{"compound": "MnFe3Si4(2-1-13) slab", "space_group": "R3", "method": "r2SCAN meta-GGA", "γ_surf [J m-2]": 2.08}
{"compound": "trilayer nickelate La4Ni3O8", "method": "r2SCAN+U", "surface oxygen vacancy formation energy [eV]": 3.98}
{"compound": "KTl3Se2", "space_group": "C2/m", "system": "(201) surface", "method": "r2SCAN+rVV10", "γ_surf [J m-2]": 0.20}
{"compound": "Sc2(SeO3)(SeO4)(TeO3)", "space_group": "P21/c", "system": "(100) facet", "method": "r2SCAN+rVV10", "γ_surf [J m-2]": 0.50}
{"compound": "CaMg7Zn16As16", "space_group": "C2/m", "method": "B3LYP", "formation energy per atom [eV atom⁻¹]": -0.47}
{"compound": "CsAg2BiS3", "space_group": "P21/c", "method": "DD-r2SCANH with spin-orbit coupling", "computed VBM–CBM gap [eV]": 1.47}
{"compound": "Pd2AuTe6(11-20) slab", "space_group": "P-31m", "method": "optB86b-vdW", "γ_surf [J m-2]": 0.53}
{"compound": "Ga2ZrI6", "space_group": "R-3", "method": "r2SCAN+D4", "interlayer slip barrier per unit area [meV/Å^2]": 1.53, "interlayer sliding barrier (at the harder gap if there are two) [meV/Å^2]": 1.53}
{"compound": "BaMgO2(11-23) slab", "space_group": "R-3m", "system": "alternative termination", "method": "r2SCAN meta-GGA", "remark": "may be polar", "γ_surf [J m-2]": 0.37}
{"compound": "Bi12GeO20", "space_group": "I23", "method": "r2SCAN+rVV10", "atomic volume [Å³ per atom]": 15.7, "expt.": "volume 15.82 Å³/atom (diffraction)"}
{"compound": "Tl2HfSe3", "space_group": "P21/m", "method": "r2SCAN+rVV10", "shear modulus μ [GPa]": 18, "Young's modulus (Y) [GPa]": 46}
{"compound": "YCuSb2", "space_group": "P4/nmm", "system": "(102) surface", "method": "the study of adsorption in HSE06 (starting from r2SCAN's structures)", "adsorption energy E_ads of H at the HSE06 level [eV]": -0.24}
{"compound": "ZnBeSe2", "space_group": "I-42d", "method": "r2SCAN meta-GGA", "density [g cm⁻³]": 4.88, "decomposition energy ΔEd (compound minus competing phases) [meV per atom]": 10, "energy of cohesion [eV atom⁻¹]": 3.47}
{"compound": "FeCo5Ga4", "space_group": "P4/mmm", "method": "r2SCAN meta-GGA", "largest local moment [μ_B]": 3.09, "magnetization [T]": 0.51, "Fermi-level spin polarization magnitude [%]": 5, "lowest energy among non-FM spin configurations, referenced to FM [meV per magnetic atom]": 118}
{"compound": "Hf2IrN2", "space_group": "I4/mmm", "method": "DFT (PBEsol)", "net magnetic moment μ [μB per atom]": 0.00}
{"compound": "MgPd5Se", "space_group": "P4/mmm", "method": "r2SCAN meta-GGA", "atomic volume [Å³ per atom]": 16.0}
{"compound": "MgSb4Se7", "space_group": "C2/m", "method": "the study of doping limits (r2SCAN+rVV10, against HSE06's band edges)", "CBM energy minus n-type Fermi-level pinning energy [eV]": 0.36}
{"compound": "Ti6ON2", "space_group": "Pnnm", "method": "r2SCAN+rVV10", "net magnetic moment μ [μB per atom]": 0.00}
{"compound": "In2HfO5", "space_group": "Pnma", "system": "(013) surface", "method": "r2SCAN meta-GGA", "γ_surf [J m-2]": 0.85}
{"compound": "Tl4Si5O12", "space_group": "C2/c", "method": "HSE06 hybrid DFT", "computed VBM–CBM gap [eV]": 4.14}
{"compound": "Y5ZrN6(10-1) slab", "space_group": "C2/m", "method": "r2SCAN meta-GGA", "γ_surf [J m-2]": 1.21}
{"compound": "BaPdP2O7(211) slab", "space_group": "Pnma", "method": "r2SCAN meta-GGA", "remark": "may be polar", "γ_surf [J m-2]": 0.79}
{"compound": "TaV3C2(031) slab", "space_group": "Imma", "method": "r2SCAN+rVV10", "work function Φ [eV]": 4.31}
{"compound": "Bi2Ge3O9", "space_group": "P63/m", "method": "r2SCAN meta-GGA", "hydrogenic donor ionization energy ED [meV]": 160.6, "hydrogenic donor radius [Å]": 4.4, "static dielectric constant for point-charge screening": 10.7}
{"compound": "HfTaB4", "space_group": "P6/mmm", "method": "r2SCAN meta-GGA", "shear modulus μ [GPa]": 235, "Young's modulus (Y) [GPa]": 553}
{"compound": "α-Cu(IO3)2", "method": "r2SCAN+U", "net magnetic moment μ [μB per atom]": 0.00}
{"compound": "Er2CoGe6", "space_group": "Cmce", "method": "r2SCAN+rVV10", "formation energy per atom [eV atom⁻¹]": -0.56}
{"compound": "LaLuO3(100) slab", "space_group": "Pnma", "method": "r2SCAN+rVV10", "EA (semi-local DFT) [eV]": 0.99, "semilocal IP [eV]": 5.62}
{"compound": "BaSr3Ti4O12", "space_group": "I4mm", "system": "In_Ti", "method": "the study of a defect (r2SCAN, along one configuration coordinate)", "full width at half height of the defect luminescence band at 300 K [eV]": 0.58, "Huang-Rhys factor of the defect": 14.0}
{"compound": "LiIrGa2", "space_group": "Fm-3m", "method": "r2SCAN+rVV10", "atomic volume [Å³ per atom]": 13.6, "expt.": "volume 13.53 Å³/atom (diffraction)"}
{"compound": "Sc3Rh2In3", "space_group": "P-62m", "method": "r2SCAN+rVV10", "K0 [GPa]": 104}
{"compound": "Hg8Cd3FeTe12", "space_group": "P1", "method": "r2SCAN+rVV10", "density [g cm⁻³]": 7.17, "decomposition energy ΔEd (compound minus competing phases) [meV per atom]": 21, "energy of cohesion [eV atom⁻¹]": 2.09}